Simulation summary

Crystal & Space group & Case & Functional & Remark & Electron affinity χ [eV] & measured \\
\hline
As2Te3 & C2/m & sheet, 2 layers & PBE+D3 & - & 4.2 & - \\
Zn$_2$CdS$_2$Se & Imm2 & (100) facet, 6.0 Å film & GGA-PBE & - & 3.9 & - \\
alpha-alumina & R$\bar{3}$c & (0001) facet, 6.6 Å film & GGA-PBEsol & - & 2.1 & Al2O3 (phase not stated): electron affinity = 1.35 eV \\
Sc$_2$GeHfO$_7$ & Cm & (010) facet, 13.2 Å film & GGA-PBEsol & - & 2.9 & - \\
BiSbTe$_3$ & - & atomically thin sheet & GGA-PBE & doubtful & 4.2 & - \\
Al$_3$Ga$_2$PSb$_4$ & R3m & (11$\bar{2}$0) facet, 8.5 Å film & GGA-PBEsol & - & 4.2 & - \\
chalcopyrite copper gallium diselenide & - & (110) facet, 3.9 Å film & r²SCAN & - & 3.5 & CuGaSe2 (I-42d): electron affinity = 4 eV \\
α-GeSe & Pnma & sheet, 2 layers & rev-vdW-DF2 & - & 3.7 & GeSe (Pnma): electron affinity = 4.27 eV (ionisation energy less the band gap) \\
ZrO2 & - & (100) film, about 9 Å thick & HSE06@PBE & - & 1.4 & - \\
MgBe$_2$Pb$_2$S$_5$ & C2/m & (100) facet, 6.4 Å film & r²SCAN & - & 4.6 & - \\
Zn$_2$CdSe$_3$ & P6$_3$mc & (10$\bar{1}$0) facet, 7.1 Å film & GGA-PBEsol & - & 4.1 & - \\
cubic cadmium telluride & - & (110) facet, 13.8 Å film & PW91 & - & 4.0 & CdTe (F-43m): electron affinity = 4.28 eV \\
Sb₂SSeTe & R3m & nanosheet, 1 layer & LDA & doubtful & 5.0 & - \\
copper indium telluride (CuInTe$_2$) & I$\bar{4}$2d & (110) facet, 6.5 Å film & HSE & - & 4.4 & - \\
SnPb$_2$Se$_3$ & P$\bar{3}$m1 & (11$\bar{2}$0) facet, 4.3 Å film & revTPSS & - & 3.2 & - \\
chalcopyrite silver gallium selenide & I$\bar{4}$2d & (110) facet, 4.2 Å film & LDA & - & 4.1 & - \\
β-germanium nitride & P6$_3$/m & (0001) facet, 4.6 Å film & HSE06@PBE & - & 5.5 & - \\
HgZnS2 & P3m1 & (11-20) surface, 5.9 Å film & GGA-PBEsol & - & 4.2 & - \\
In3PAsSb & Imm2 & (100) surface, 4.3 Å film & LDA & - & 4.0 & - \\
Al$_2$GaIn$_2$As$_5$ & R3m & (11$\bar{2}$0) facet, 6.2 Å film & GGA-PBEsol & - & 4.8 & - \\
In$_2$CuPS$_2$ & I$\bar{4}$m2 & (100) facet, 4.0 Å film & GGA-PBEsol & - & 4.2 & - \\
HInO$_2$ & Pmn2$_1$ & (100) facet, 6.7 Å film & PBE+D4 & - & 5.1 & - \\
hafnium titanate (HfTiO$_4$) & Pc & (010) facet, 9.9 Å film & LDA & - & 4.5 & - \\
GaAlN$_2$ & P3m1 & (11$\bar{2}$0) facet, 9.4 Å film & PBE0@PBE & - & 2.8 & - \\
Mg$_3$Pb$_2$SnSe$_6$ & C2/m & (010) facet, 6.2 Å film & r²SCAN & - & 3.9 & - \\
GaIn$_2$P$_2$As & P3m1 & (11$\bar{2}$0) facet, 8.2 Å film & GGA-PBEsol & - & 4.0 & - \\
wurtzite zinc sulfide & - & (11$\bar{2}$0) facet, 3.8 Å film & r2SCAN+rVV10 & - & 2.9 & ZnS (phase not stated): electron affinity = 3.9 eV (300 K) \\
ZrHfC$_2$ & R$\bar{3}$m & (10$\bar{1}$0) facet, 3.8 Å film & GGA-PBEsol & - & 3.2 & - \\
AlBN2 & P3m1 & (11-20) surface, 7.1 Å film & GGA-PBE & - & 2.5 & - \\
rock-salt tin telluride & - & (001) facet, 15.7 Å film & SCAN & - & 3.8 & SnTe (cubic, Fm-3m): electron affinity = 4.5 eV (298 K) \\
Ga$_3$In$_3$Sb$_2$As$_4$ & Cm & (010) facet, 12.8 Å film & r²SCAN & - & 4.0 & - \\
GeAs & - & sheet & GGA-PBEsol & - & 3.8 & - \\